First-principles data

cubic antiperovskite Li3SeF; PBEsol; calculated band gap 3.92 eV
Al3As2P (space group Imm2, no. 44); PBEsol+D3; calculated band gap 1.31 eV
W2GeSi3 (space group P4mm, no. 99); HSE06; calculated band gap 0.00 eV
CoIr3Ge4 (space group Pm, no. 6); HSE06 (remark: doubtful: it relaxed to a cell whose proportions differ from the given one's by over 8%); calculated band gap 0.00 eV
Ba4SSe3 (space group P4/mmm, no. 123); HSE03; calculated band gap 2.63 eV
HgZn4Te5 (space group I-4m2, no. 119); LDA; calculated band gap 0.45 eV
TiSiO4 (space group Pnc2, no. 30); HISS+SOC; calculated band gap 4.78 eV
ZrTiNi2Ge4 (space group P4mm, no. 99), at 10 GPa; MS0; calculated band gap 0.00 eV
CuSiO3 (space group R-3); HSE06; calculated band gap 0.00 eV; vs experiment: CuSiO3 (dehydrated dioptase, R-3): band gap = 3.52 eV (powder, 300 K, UV-VIS reflectance)
BiMoN3 (space group Cmcm, no. 63); r²SCAN+SOC; calculated band gap 0.41 eV
Ba2PCl (space group R-3m); PBE0@PBE; calculated band gap 2.52 eV
HfTaIr4Zn2 (space group P4/mmm, no. 123); LDA; calculated band gap 0.00 eV
PdNiSi2 (space group P4/mmm, no. 123); LDA; calculated band gap 0.00 eV
Pb2CdS2Se (space group Cm, no. 8), +1% biaxial strain in the (001) plane; LC-ωPBE+SOC; calculated band gap 4.88 eV
Sr2TaO4 (space group I4/mmm, no. 139), at 2 GPa; HSE06; calculated band gap 0.00 eV
CsLaS2O8 (space group P-3m1, no. 164); EV93; calculated band gap 4.52 eV